Simulation summary

Q: What does DFT (r2SCAN) give for Co<sub>2</sub>CrGa Heusler alloy?
A: The enthalpy of formation is -0.06 eV per atom.

Task: estimate the DFT (r2SCAN) result for tetragonal Nb<sub>2</sub>BeB<sub>2</sub> [#127].
Answer: enthalpy of formation -0.54 eV per atom

Q: What does r2SCAN+U give for tetragonal NiMo<sub>2</sub>O<sub>6</sub> [#136]?
A: The enthalpy of formation is -1.83 eV per atom.

Q: What does r2SCAN+U give for Fe11O16 [P2/m]?
A: The enthalpy of formation is -1.62 eV per atom.

Q: What does r2SCAN+rVV10 give for monoclinic ZrVSbO<sub>7</sub> [#14]?
A: The enthalpy of formation is -2.49 eV per atom.

Q: What does DFT (r2SCAN) give for Sr3Au2O4 [P-421c]?
A: The enthalpy of formation is -2.04 eV per atom.

Task: estimate the r2SCAN+rVV10 result for orthorhombic Cu<sub>2</sub>SiSeO<sub>6</sub> [#71].
Answer: enthalpy of formation -1.23 eV per atom

Q: What does r2SCAN+rVV10 give for monoclinic Cu<sub>3</sub>AlAs<sub>2</sub> [#8] (spin polarisation off)?
A: The enthalpy of formation is -0.15 eV per atom.

Q: What does r2SCAN+U give for rhombohedral MnSO<sub>3</sub> [#148]?
A: The enthalpy of formation is -1.69 eV per atom.

Task: estimate the DFT (r2SCAN) result for Ge3WN6 [P3m1].
Answer: enthalpy of formation -0.25 eV per atom

Q: What does r2SCAN+rVV10 give for tetragonal InGaSe [#139]?
A: The enthalpy of formation is -0.33 eV per atom.

Q: What does DFT (r2SCAN) give for tetragonal BaScF [#139]?
A: The enthalpy of formation is -1.78 eV per atom.

Q: What does r2SCAN+U give for monoclinic Ti<sub>2</sub>Si<sub>2</sub>O<sub>7</sub> [#14]?
A: The enthalpy of formation is -3.15 eV per atom.

Measurements on Ga2Se3 (phase not stated) find a formation enthalpy of -406 kJ/mol.
Q: What does r2SCAN+rVV10 give for Ga2Se3 [P3m1]?
A: The enthalpy of formation is -0.62 eV per atom.

Q: What does DFT (r2SCAN) give for hexagonal MoCrRh<sub>6</sub> [#187]?
A: The enthalpy of formation is -0.20 eV per atom.

Q: What does DFT (r2SCAN) give for monoclinic Zn<sub>4</sub>BeO<sub>5</sub> [#4]?
A: The enthalpy of formation is -1.88 eV per atom.

Q: What does DFT (r2SCAN) give for monoclinic Pt<sub>2</sub>Au<sub>2</sub>ZrO<sub>5</sub> [#12]?
A: The enthalpy of formation is -1.03 eV per atom.

Experimentally, Cu2Se (P21/c) has a formation enthalpy of -59.31 kJ/mol (powder, 298.15 K, calorimetry).
Task: estimate the r2SCAN+rVV10 result for Cu2Se [P41212].
Answer: enthalpy of formation -0.04 eV per atom

Task: estimate the DFT (r2SCAN) result for orthorhombic Ca<sub>3</sub>Ru [#62].
Answer: enthalpy of formation 0.11 eV per atom

Q: What does hybrid DFT (HSE06) give for AgMn(SeO4)2 [P-1]?
A: The enthalpy of formation is -0.82 eV per atom.

Task: estimate the DFT (r2SCAN) result for BaYGaTe4 [Pnma].
Answer: enthalpy of formation -1.31 eV per atom

Q: What does DFT (r2SCAN) give for orthorhombic WSi<sub>3</sub> [#51]?
A: The enthalpy of formation is -0.11 eV per atom.

Task: estimate the DFT (r2SCAN) result for RhHfO2(BO3) [P21/c].
Answer: enthalpy of formation -2.39 eV per atom

Task: estimate the r2SCAN+U result for tetragonal FeMo<sub>2</sub>O<sub>4</sub> [#141].
Answer: enthalpy of formation -1.80 eV per atom

Q: What does DFT (r2SCAN) give for monoclinic K<sub>3</sub>SnOF<sub>5</sub> [#4]?
A: The enthalpy of formation is -2.75 eV per atom.

Task: estimate the r2SCAN+rVV10 result for triclinic Au<sub>2</sub>Sn<sub>2</sub>O<sub>3</sub> [#2].
Answer: enthalpy of formation -1.22 eV per atom

Q: What does DFT (r2SCAN) give for Zn3Be2O5 [Pna21]?
A: The enthalpy of formation is -2.15 eV per atom.

Task: estimate the DFT (r2SCAN) result for orthorhombic Mn<sub>3</sub>Co<sub>6</sub>Ge<sub>2</sub>P [#71].
Answer: enthalpy of formation -0.31 eV per atom

Task: estimate the DFT (r2SCAN) result for BaY2SnSe6 [Pnma].
Answer: enthalpy of formation -1.68 eV per atom

Q: What does r2SCAN+rVV10 give for CuWF8 [P21]?
A: The enthalpy of formation is -2.58 eV per atom.

Q: What does DFT (r2SCAN) give for monoclinic BaAl<sub>2</sub>Ge [#12] (spin polarisation off)?
A: The enthalpy of formation is -0.42 eV per atom.

Q: What does hybrid DFT (HSE06) give for Ba2V3(PF6)F18 [R3] (no spin)?
A: The enthalpy of formation is -3.08 eV per atom.